First-principles data

AlBP2 in R3m, -1.5% biaxial strain in the (11-20) plane, other dimensions held
functional: PBE0@PBE
computed smallest direct gap: 3.005 eV

delafossite LaCuO2 in R-3m, at 8 GPa
functional: PBEsol
computed smallest direct gap: 2.370 eV

stishovite (SiO₂) in P4₂/mnm
functional: RPBE
computed smallest direct gap: 5.402 eV
expt.: optical gap 8.75 eV (single crystal, 290 K, optical absorption threshold)

antifluorite K₂S, +2% uniaxial strain along [111]
functional: PBEsol
computed smallest direct gap: 2.518 eV

cuprite (Cu₂O)
functional: SCAN
computed smallest direct gap: 0.814 eV
expt.: band gap 2.0 eV (bulk)

rock-salt PbTe in Fm-3m, +0.75% biaxial strain in the (001) plane
functional: TASK
computed smallest direct gap: 1.611 eV
expt.: unstrained PbTe (rocksalt, Fm-3m): smallest direct gap 0.32 eV (300 K, direct)

wurtzite ZnO in P6₃mc
functional: GW (G0W0@PBE)
computed smallest direct gap: 2.022 eV
expt.: band gap 3.2 eV (wurtzite)

BeZnS2 in P3m1, +2% uniaxial strain along [0001]
functional: WC
computed smallest direct gap: 2.909 eV

2H-SiC in P63mc, +1.5% biaxial strain in the (0001) plane
functional: HSE06@PBE
computed smallest direct gap: 4.858 eV
expt.: unstrained SiC (cubic, F-43m): smallest direct gap 6.0 eV (300 K)

BeZnSe2 in P3m1
functional: HSE03
computed smallest direct gap: 3.260 eV

PdTiSi in F4̄3m, on the lattice of HfPdSi
functional: PBEsol
computed smallest direct gap: 1.396 eV

hexagonal GeO₂
functional: r2SCANh
computed smallest direct gap: 5.046 eV
expt.: band gap 6.6 eV (hexagonal, quartz type)

Zn₂BeS₃ in P3m1, +2% biaxial strain in the (10-10) plane
functional: PBEsol
computed smallest direct gap: 2.471 eV

ferroelectric NaNO₂, -0.5% biaxial strain in the (010) plane
functional: PBEsol
computed smallest direct gap: 2.570 eV
expt.: unstrained NaNO2 (Imm2): optical gap 3.22 eV (77 K, optical absorption onset)

TiSiO4 in I-4m2
functional: HSE06
computed smallest direct gap: 3.982 eV

ScRbS₂ in R3̄m
functional: GW (G0W0@PBE)
computed smallest direct gap: 4.158 eV